{"compound": "rhombohedral CdSiN2", "space_group": "R3m", "method": "PBE+D3", "mean atomic volume [Å^3/atom]": 12.3}
{"compound": "tetragonal Ba3Fe2O5Te", "space_group": "P4/mmm", "method": "PBEsol", "calculated bandgap [eV]": 0.00}
{"compound": "TaNb3C4", "space_group": "Pmmm", "method": "PBE", "mean atomic volume [Å^3/atom]": 11.2}
{"compound": "1T-hafnium disulfide", "system": "under +1.5% shear between [1-100] and [0001]", "method": "LDA", "calculated minimum direct band gap [eV]": 1.554}
{"compound": "MgCdZn2O4", "space_group": "Pm", "system": "+1.6% biaxial strain in the (001) plane", "method": "PBE", "longest Zn–X distance (X = first-shell neighbor) [angstrom]": 2.046, "out-of-plane strain normal to (001) [%]": -1.706}
{"compound": "tetragonal CaTl2Si2", "space_group": "P4mm", "system": "+1% (110) biaxial strain", "method": "revPBE+D3(BJ)", "remark": "doubtful", "mean density of states in a window of roughly ±0.2 eV centred on E_F [states/eV per atom]": 0.252}
{"compound": "monoclinic In3P2As", "space_group": "Cc", "system": "uniaxial strain ∥ [001]: +1%, transverse dimensions constant", "method": "PBEsol+D3(BJ)", "calculated minimum direct band gap [eV]": 0.181}
{"compound": "rhombohedral Hf4TaC5", "space_group": "R-3m", "system": "-1% (10-10) biaxial strain", "method": "PET-OMAD-S (machine-learned potential)", "mean atomic volume [Å^3/atom]": 11.8}
{"compound": "trigonal ordered AlSe0.5S0.5", "space_group": "P3m1", "system": "pressure: 4.5 GPa", "method": "LDA", "hole eff. mass (directional harmonic avg.) [m_0]": 0.379}
{"compound": "hexagonal vanadium nitride (VN)", "space_group": "P63/mmc", "lab value": "VN (Fm-3m): volume 8.82 Å³/atom (293 K, diffraction)", "method": "MACE-MPA-0 (machine-learned potential)", "mean atomic volume [Å^3/atom]": 8.9}
{"compound": "wurtzite aluminum antimonide", "system": "+1.2% (0001) biaxial strain", "method": "PBE", "lowest zone-center optical phonon frequency (negative if imaginary) [cm⁻¹]": 47.66}
{"compound": "L10 NiPt", "space_group": "P4/mmm", "lab value": "Ni0.5Pt0.5 (alloy, Fm-3m): saturation moment per atom 0.22 μB (average moment per atom)", "method": "PBEsol", "total magnetic moment per atom [μB per atom]": 0.56}